Calculated properties

[MACE-MPA-0+D3(BJ) (machine-learned potential)] trigonal Mg5O6Zn [#157]: volume = 12 Å³/atom
[PBEsol] rhombohedral Pb5S2Se2Te [#166]: volume = 28 Å³/atom
[PBEsol] monoclinic C2MoN4Ta4W [#8]: volume = 11 Å³/atom
[PBE+D3(BJ)] monoclinic BiSbSe3 [#8]: volume = 27 Å³/atom
[r²SCAN] In4AlAs2Sb3 [R3m]: volume = 31 Å³/atom
[PBEsol] cubic BaTiO3 [Pm-3m]: volume = 13 Å³/atom; vs lab value: volume = 13.14 Å³/atom (298 K, diffraction)
[PBEsol] monoclinic ordered In0.25Al0.75N [#8]: volume = 12 Å³/atom
[PBE] tetragonal O3PbTi [#99] (remark: doubtful: it relaxed to a cell whose proportions differ from the given one's by over 8%): volume = 14 Å³/atom; vs lab value: volume = 12.63 Å³/atom (diffraction)